Simulation summary

thoreaulite (Ta2SnO6), uniaxial [010] strain of +2% by DFT (PBEsol) → volume per atom 13 Å³ per atom [measured: unstrained Ta2SnO6 (Cc): volume 12.85 Å³/atom (diffraction)]
ZrPt6Cu (space group No. 123), under 16 GPa pressure by PET-MAD-S 1.6 (machine-learned potential) → volume per atom 14 Å³ per atom
K2LiAgBr2Cl2 (space group No. 25) by PET-OMat-S (machine-learned potential) → volume per atom 29 Å³ per atom
NbC (space group P-6m2), -1.6% uniaxial strain along [0001] by DFT (PBEsol) → volume per atom 11 Å³ per atom [measured: unstrained NbC (Fm-3m): volume 11.16 Å³/atom (diffraction)]
RhPtAgAl (space group No. 216), under 10 GPa pressure by DFT-LDA → volume per atom 14 Å³ per atom
C10H8Br2Fe (space group No. 4), under 1 GPa pressure by SCAN+rVV10 → volume per atom 10 Å³ per atom [measured: C10H8Br2Fe (P21) at ambient pressure: volume 11.53 Å³/atom (100 K, diffraction)]
MnFe2Cd (space group No. 123) by DFT (r2SCAN) → volume per atom 15 Å³ per atom
ScAgCr2O8 (space group I-4m2), at 12 GPa by DFT (PBEsol) → volume per atom 11 Å³ per atom
ZrNb3Se8 (space group No. 166), +2.4% biaxial strain parallel to (0001) by r2SCAN+rVV10 → volume per atom 24 Å³ per atom
Sc3InN2 (space group No. 194) by DFT (r2SCAN) → volume per atom 15 Å³ per atom
CdZnTe2 (space group No. 33) by bond-order (force field) → volume per atom 31 Å³ per atom
Cd5SnS5Te (space group No. 156) by DFT (PBEsol) → volume per atom 22 Å³ per atom
Al4N2PAs (space group No. 160) by DFT (PBEsol) → volume per atom 15 Å³ per atom
Co5Cu3 (space group Pmm2) by PET-OMat-S (machine-learned potential) → volume per atom 11 Å³ per atom
Zr2InN (space group No. 160) by DFT (r2SCAN) → volume per atom 18 Å³ per atom
Cs3NaTe4 (space group No. 71) by DFT (PBEsol) → volume per atom 47 Å³ per atom